Computed values

Calculations on orthorhombic Cu₂ZnSiTe₄ [Pmn2₁, #31] with HSE06 yield a calculated minimum vertical gap between the valence and conduction bands of 1.26 eV, a calculated band-gap energy (incl. SOC) of 1.07 eV, a density of 5.63 g/cm^3 and an E_compound − E_competing phases of -8 meV/atom. Experiment gives Cu2ZnSiTe4 (stannite, I-42m) a band gap of 1.47 eV (300 K, direct) and a density of 5.77 g/cm³ (300 K, X-ray).
Calculations on monoclinic AlWO₄F [C2/c, #15] with HSE06 yield a calculated minimum vertical gap between the valence and conduction bands of 6.16 eV and a calculated band-gap energy (incl. SOC) of 5.91 eV.
Calculations on baddeleyite-type hafnium oxide with HSE06 yield a calculated minimum vertical gap between the valence and conduction bands of 5.79 eV, a density of 10.08 g/cm^3 and an E_compound − E_competing phases of -378 meV/atom. Experiment gives it a smallest direct gap of 5.61 eV (monoclinic, powder, 300 K, diffuse reflectance) and a density of 10.108 g/cm³ (monoclinic, baddeleyite type, 298 K, X-ray density).
With HSE06, we obtain for orthorhombic copper germanium sulfide [Imm2, #44] a calculated minimum vertical gap between the valence and conduction bands of 0.75 eV, a calculated band-gap energy (incl. SOC) of 0.75 eV, a density of 4.39 g/cm^3 and an E_compound − E_competing phases of 6 meV/atom. Experiment gives Cu2GeS3 (Cc) a band gap of 1.65 eV (powder, 295 K, quantum-efficiency edge) and a band gap of 1.59 eV (exciton photoluminescence). Experiment gives Cu2GeS3 (high-temperature, F-43m) a density of 4.45 g/cm³.
With HSE06, we obtain for orthorhombic Zn₄BeO₅ [Cmc2₁, #36] a calculated minimum vertical gap between the valence and conduction bands of 3.26 eV, a density of 5.46 g/cm^3 and an E_compound − E_competing phases of 35 meV/atom.
Calculations on monoclinic RbZn₃GaS₅ [C2/c, #15] with r²SCANh yield a calculated minimum vertical gap between the valence and conduction bands of 3.46 eV and a density of 3.79 g/cm^3.
With HSE06, we obtain for monoclinic AsP₁₄S₂ [Pc, #7] a calculated minimum vertical gap between the valence and conduction bands of 1.08 eV.
With r2SCAN, we obtain for tetragonal CaTiN₂ [P4/nmm, #129] a calculated minimum vertical gap between the valence and conduction bands of 1.18 eV.
Calculations on triclinic BiInF₈ [P1̄, #2] with HSE06+D3 yield a calculated minimum vertical gap between the valence and conduction bands of 3.81 eV, a calculated band-gap energy (incl. SOC) of 3.73 eV, a density of 4.97 g/cm^3 and an E_compound − E_competing phases of 20 meV/atom.
With HSE06, we obtain for Sr3Cu2Sc2O5Te2 [I4/mmm] a calculated minimum vertical gap between the valence and conduction bands of 2.85 eV and a calculated band-gap energy (incl. SOC) of 2.56 eV.
With HSE06, we obtain for cubic Mg₂Ti₃O₈ [P4₃32, #212] a calculated minimum vertical gap between the valence and conduction bands of 5.34 eV, a density of 3.57 g/cm^3 and an E_compound − E_competing phases of 30 meV/atom.
With HSE06, we obtain for trigonal LiBiSeI₂ [P3c1, #158] a calculated minimum vertical gap between the valence and conduction bands of 1.69 eV.
Calculations on rhombohedral MgTiN₂ [R3̄m, #166] with r²SCAN+rVV10 yield a calculated minimum vertical gap between the valence and conduction bands of 1.72 eV.
Calculations on Sc2O3 [Pbcn] with HSE06 yield a calculated minimum vertical gap between the valence and conduction bands of 5.48 eV, a density of 4.07 g/cm^3 and an E_compound − E_competing phases of 79 meV/atom. Measurements on Sc2O3 (cubic, Ia-3) find a band gap of 6.0 eV and a density of 3.86 g/cm³ (293 K).
Calculations on monoclinic silver telluride with HSE06 yield a calculated minimum vertical gap between the valence and conduction bands of 0.75 eV.
Calculations on Si2O3S [C2/m] with HSE06 yield a calculated minimum vertical gap between the valence and conduction bands of 6.11 eV.